Simulation summary

Within DFT-PBEsol, the magnesium iridium oxide MgIr2O4 (Fd-3m) (+3% biaxial strain in (001), no Poisson relaxation) (remark: without LO-TO splitting) is found to have a highest zone-center phonon frequency of 519 cm⁻¹.
Cu4GeP10 (R3m) was studied in DFT-PBEsol, where its formation energy equals -0.12 eV per atom.
Co2RuNi (Cmmm) was studied in DFT-PBEsol, where its density equals 10.31 g/cm³, its mean distance to the nearest neighbour equals 2.505 Å, its lattice constant a equals 5.010 Å, its lattice constant b equals 7.121 Å, its lattice constant c equals 2.506 Å and its mean distance from the Ru site to its 12 nearest neighbours equals 2.510 Å.
Fe2CoPdNi4 (C2/m) (+0.75% uniaxial strain along [010]) was studied in DFT-PBE, where its density of states within about 0.2 eV of the Fermi level equals 0.759 states/eV per atom, its spin polarisation near the Fermi level equals -59.63 %, its largest spin moment on one atom equals 2.909 μB, its energy relative to the unstrained cell equals 0.281 meV/atom and its uniaxial stress, positive in tension equals 1.105 GPa.
Within PBE+D3(BJ), In4SbN3 (P-43m) is found to have a density of states within about 0.2 eV of the Fermi level of 0.255 states/eV per atom.
Ge2NI (Pmn2_1) was studied in GW (G₀W₀@PBE), where its calculated band gap equals 1.17 eV.
A nanosheet of GeBi2Te4 was studied in PET-OMat-S (machine-learned potential), where its mean in-plane Young's modulus of the sheet equals 63.28 N/m.
the hafnium titanium nitride HfTiN2 (P4/mmm) (at 6 GPa) was studied in DFT-PBEsol, where its lattice constant a equals 3.074 Å, its lattice constant c equals 4.334 Å, its density equals 10.31 g/cm³, its mean distance to the nearest neighbour equals 2.167 Å, its shortest distance from Hf to its first shell of neighbours equals 2.167 Å and its longest distance from Hf to its first shell of neighbours equals 2.174 Å.
CsRbPtCl6 (F-43m) was studied in PET-MAD-S 1.6 (machine-learned potential), where its lowest optical phonon at the zone centre (negative if imaginary) equals 61.52 cm⁻¹.
Sn2SSe3 (P-6m2) was studied in DFT (LDA) (remark: doubtful: it relaxed to a cell whose proportions differ from the given one's by over 8%), where its formation energy equals -0.21 eV per atom.
Within MACE-MPA-0 (machine-learned potential), the scandium gallium aluminum oxide ScGa2AlO6 (R3) (-1.5% (0001) biaxial strain) is found to have a volume of 9.9 Å³ per atom.
Experimentally, CdTe (F-43m) has a volume of 34.01 Å³/atom (diffraction). wurtzite CdTe (P63mc) was studied in bond-order (force field), where its volume equals 34.1 Å³ per atom.